Simulation summary

At the r²SCAN level, InGa3B2As6 [Pm] shows a unit-cell edge length a of 6.699 Å, a length of lattice vector b of 3.857 Å and a c-axis lattice parameter of 9.583 Å.
According to r²SCAN, Zr3PtCu2Al3 [P31m] has a unit-cell edge length a of 6.594 Å and a c-axis lattice parameter of 4.048 Å.
At the r²SCAN level, Ag-site Sc (Sc_Ag) in tetragonal silver indium disulfide (on 1 of 8 sublattice sites) shows a unit-cell edge length a of 5.921 Å, a c-axis lattice parameter of 11.44 Å, an average nearest-neighbor distance at the 4-coordinate dopant site of 2.486 Å and an atomic volume change ΔΩ/Ω0 of 1.829 %.
According to r²SCAN, Rh-site Ag (Ag_Rh) in BaRh2Zn [R-3m, #166] (x_Ag = 12.5%) has a unit-cell edge length a of 4.470 Å, a c-axis lattice parameter of 16.50 Å, an average nearest-neighbor distance at the 7-coordinate dopant site of 2.739 Å and an atomic volume change ΔΩ/Ω0 of 1.181 %.
When CaZrSi2O7 (C2) is measured, a = 6.852 Å (single crystal, single-crystal X-ray diffraction, on the paper's own axes). At the HSE level, gittinsite (CaZrSi2O7) shows a unit-cell edge length a of 6.846 Å, a length of lattice vector b of 8.691 Å and a c-axis lattice parameter of 4.691 Å.
According to r²SCAN, Zn-site P (P_Zn) in LiNbO3-type zinc tin trioxide [R3c, #161] (on 1 of 8 sublattice sites) has a unit-cell edge length a of 5.283 Å, a c-axis lattice parameter of 14.32 Å, an average nearest-neighbor distance at the 3-coordinate dopant site of 1.672 Å and an atomic volume change ΔΩ/Ω0 of 2.064 %.
At the r²SCAN level, Cu-site Au (Au_Cu) (site 4 of 4) in RhPt4Cu7 [P-3m1, #164] (x_Au = 3.57%) shows a unit-cell edge length a of 2.692 Å, a c-axis lattice parameter of 25.43 Å, an average nearest-neighbor distance at the 12-coordinate dopant site of 2.711 Å and an atomic volume change ΔΩ/Ω0 of 0.783 %.
At the rVV10 level, Se-site I (I_Se) (6-fold site) in Sb2SeTe2 [P-1, #2] (on 1 of 6 sublattice sites) shows a unit-cell edge length a of 4.368 Å, a length of lattice vector b of 11.32 Å, a c-axis lattice parameter of 11.44 Å, an average nearest-neighbor distance at the 6-coordinate dopant site of 3.320 Å and an atomic volume change ΔΩ/Ω0 of 2.229 %.
According to GGA-PBEsol, Mg substituting for Sn in EuCdSn [P63mc] (1 in 12) has a unit-cell edge length a of 4.892 Å, a c-axis lattice parameter of 7.591 Å, an average nearest-neighbor distance at the 10-coordinate dopant site of 3.204 Å and an atomic volume change ΔΩ/Ω0 of 0.266 %.
At the r²SCAN level, Ag2AlBS4 [I-4] shows a unit-cell edge length a of 5.589 Å and a c-axis lattice parameter of 9.549 Å.
According to r²SCAN, Ca2GaAl2 [C2/m] has a unit-cell edge length a of 10.95 Å, a length of lattice vector b of 4.463 Å and a c-axis lattice parameter of 11.12 Å.
At the GGA-PBEsol level, Na2NiO2 [Immm] (under -0.5% of biaxial strain in the (100) plane (on the ordered crystal's own axes)) shows a unit-cell edge length a of 2.839 Å, a length of lattice vector b of 4.542 Å and a c-axis lattice parameter of 9.367 Å.
At the r²SCAN level, Pt3Ge2Si2 [P-1, #2] shows a unit-cell edge length a of 3.794 Å, a length of lattice vector b of 5.119 Å and a c-axis lattice parameter of 6.419 Å.
According to r²SCAN, W-site La (La_W) in hexagonal tungsten silicide (on 1 of 9 sublattice sites) has a unit-cell edge length a of 4.719 Å, a c-axis lattice parameter of 6.634 Å, an average nearest-neighbor distance at the 10-coordinate dopant site of 2.790 Å and an atomic volume change ΔΩ/Ω0 of 6.302 %.
Experimentally, Si3N4 (P63/m) has a = 7.604 Å (β, X-ray diffraction). At the r²SCAN level, β-Si3N4 [P63/m] shows a unit-cell edge length a of 7.606 Å and a c-axis lattice parameter of 2.906 Å.
According to GGA-PBEsol, a slab cut parallel to the (11-20) plane of PtPd2Te6 (~10 Å thick ({10-10} of the parent hexagonal lattice)) has a unit-cell edge length a of 6.509 Å, a length of lattice vector b of 9.559 Å, a ⟨dNN⟩ of 2.639 Å and a height difference Δz between the highest and lowest atoms of 9.074 Å.
At the GGA-PBEsol level, BaSrZr2O6 [I-42m, #121] shows a unit-cell edge length a of 5.814 Å, a c-axis lattice parameter of 8.377 Å, a density ρ of 5.904 g cm⁻³, a ⟨dNN⟩ of 2.211 Å and a separation of the closest pair of atoms of 2.094 Å.
At the r²SCAN level, BaPdCu5P2 [P4/mmm, #123] shows a unit-cell edge length a of 4.157 Å and a c-axis lattice parameter of 8.628 Å.
At the GGA-PBEsol level, Y-site Zr (Zr_Y) (next to 1 Bi, 2 P and 3 Te) in Y6BiP2Te3 [P-1, #2] (on 1 of 18 sublattice sites) shows a unit-cell edge length a of 4.144 Å, a length of lattice vector b of 8.502 Å, a c-axis lattice parameter of 9.427 Å, an average nearest-neighbor distance at the 6-coordinate dopant site of 2.944 Å and an atomic volume change ΔΩ/Ω0 of -0.824 %.
At the HSE level, Al substituting for Si in ZnTiSiO5 [Cc] (1 in 4) shows a unit-cell edge length a of 7.116 Å, a length of lattice vector b of 8.156 Å, a c-axis lattice parameter of 7.364 Å, an average nearest-neighbor distance at the 4-coordinate dopant site of 1.745 Å and an atomic volume change ΔΩ/Ω0 of 2.103 %.
At the r²SCAN+D3(BJ) level, S-site Cl (Cl_S) (next to 2 Mo and 1 Nb) in NbMo3S3Se5 [Cm, #8] (on 1 of 6 sublattice sites) shows a unit-cell edge length a of 26.07 Å, a length of lattice vector b of 3.295 Å, a c-axis lattice parameter of 5.695 Å, an average nearest-neighbor distance at the 3-coordinate dopant site of 2.488 Å and an atomic volume change ΔΩ/Ω0 of 0.220 %.
At the r²SCAN level, Sb-site Bi (Bi_Sb) in Pt6CuSb [Fm-3m, #225] (on 1 of 4 sublattice sites) shows a unit-cell edge length a of 7.936 Å, an average nearest-neighbor distance at the 12-coordinate dopant site of 2.843 Å and an atomic volume change ΔΩ/Ω0 of 0.812 %.
At the r²SCAN level, Pt-site Zn (Zn_Pt) in tetragonal diplatinum silicide (x_Zn = 12.5%) shows a unit-cell edge length a of 3.924 Å, a c-axis lattice parameter of 6.062 Å, an average nearest-neighbor distance at the 10-coordinate dopant site of 2.720 Å and an atomic volume change ΔΩ/Ω0 of 0.699 %.
At the GGA-PBEsol level, Fe-site Ni (Ni_Fe) in C15 YbFe2 (on 1 of 16 sublattice sites) shows a unit-cell edge length a of 6.982 Å, an average nearest-neighbor distance at the 6-coordinate dopant site of 2.530 Å and an atomic volume change ΔΩ/Ω0 of 0.146 %.
At the GGA-PBEsol level, Cu2Cr3SbSe8 [R-3m] shows a unit-cell edge length a of 7.275 Å and a c-axis lattice parameter of 18.56 Å.
According to r²SCAN, Sc-site W (W_Sc) in full-Heusler ScPd2Sn (on 1 of 8 sublattice sites) has a unit-cell edge length a of 6.528 Å, an average nearest-neighbor distance at the 8-coordinate dopant site of 2.720 Å and an atomic volume change ΔΩ/Ω0 of -0.510 %.
Experiment gives HoFe2B2 (I4/mmm) a = 3.527, c = 9.425 Å (ThCr2Si2 type, 298 K). At the GGA-PBEsol level, HoFe2B2 [I4/mmm, #139] shows a unit-cell edge length a of 3.554 Å, a c-axis lattice parameter of 9.195 Å, a density ρ of 8.530 g cm⁻³, a ⟨dNN⟩ of 2.167 Å and a separation of the closest pair of atoms of 1.989 Å.
According to r²SCAN, W-site Mo (Mo_W) in WFeCo2 [P4/mmm, #123] (on 1 of 8 sublattice sites) has a unit-cell edge length a of 3.529 Å, a c-axis lattice parameter of 3.622 Å, an average nearest-neighbor distance at the 12-coordinate dopant site of 2.515 Å and an atomic volume change ΔΩ/Ω0 of -0.072 %.
At the r²SCAN level, CoNiCu3Al5 [P4mm] shows a unit-cell edge length a of 2.910 Å and a c-axis lattice parameter of 14.60 Å.
At the r²SCAN level, V11W2 [R-3m, #166] shows a unit-cell edge length a of 4.882 Å and a c-axis lattice parameter of 26.14 Å.
Experiment gives TaSe2 (R-3m) a = 3.428, c = 19.1 Å (3R, phase reported at Ta excess x 0.03-0.25) and a density of 8.593 g/cm³ (CdCl2 type, powder, X-ray density). At the r²SCAN+D3(BJ) level, tantalum(IV) selenide [R-3m, #166] shows a unit-cell edge length a of 3.481 Å, a c-axis lattice parameter of 19.25 Å, a density ρ of 8.356 g cm⁻³, a ⟨dNN⟩ of 2.590 Å and an average nearest-neighbor distance around Se (CN = 3) of 2.590 Å.
According to r²SCAN, Ta-site Sb (Sb_Ta) in zinc tantalate [P4_2/mnm, #136] (on 1 of 8 sublattice sites) has a unit-cell edge length a of 4.740 Å, a c-axis lattice parameter of 9.223 Å, an average nearest-neighbor distance at the 6-coordinate dopant site of 1.988 Å and an atomic volume change ΔΩ/Ω0 of -0.088 %.